## BaSi7P10 in P1
HSE06 results
calculated least direct gap: 1.48 eV
calculated band gap with spin-orbit coupling: 1.37 eV

## aeschynite-type CaNb2O6
HSE06 results
calculated least direct gap: 4.66 eV
calculated band gap with spin-orbit coupling: 4.65 eV

## Cs2VSe3 in #63
HSE06 results
calculated least direct gap: 1.43 eV
calculated band gap with spin-orbit coupling: 1.38 eV

## CaAg2Se2 in #164
r²SCAN+rVV10 results
calculated least direct gap: 1.02 eV

## CdSbP in #5
HSE06 results
calculated least direct gap: 1.35 eV
calculated band gap with spin-orbit coupling: 0.70 eV

## CaV(PO4)2 in #12
r²SCAN+U results
calculated least direct gap: 1.64 eV

## Co4Ta2O9 in P-3c1
HSE06 results
calculated least direct gap: 3.65 eV

## Cu2MgSiSe2S2 in #5
HSE06 results
calculated least direct gap: 2.54 eV
calculated band gap with spin-orbit coupling: 2.51 eV

## ordered ZnTe0.25S0.75 in #215
HSE06 results
calculated least direct gap: 2.30 eV

## HgCd3Se4 in P-4m2
HSE06 results
calculated least direct gap: 1.04 eV

## Cs2AsCl5 in #107
HSE06 results
calculated least direct gap: 4.31 eV

## ordered Ba0.5Ca0.5O2 in #2
HSE06 results
calculated least direct gap: 4.60 eV

## ZrSnO4 in #65
HSE06 results
calculated least direct gap: 3.89 eV

## V3Si2O8 in Cmce
HSE06 results
calculated least direct gap: 1.88 eV
density: 4.28 g/cm³
energy above competing phases: 50 meV/atom

## Ge3As2Te6 in #166
HSE06+D3 results
calculated least direct gap: 0.13 eV
calculated band gap with spin-orbit coupling: 0.00 eV
density: 6.74 g/cm³
energy above competing phases: 15 meV/atom
expt.: density 6.29 g/cm³ (trigonal, X-ray density)

## PbO in #129
r2SCAN results
calculated least direct gap: 2.53 eV
expt.: smallest direct gap 2.84 eV (300 K, optical absorption)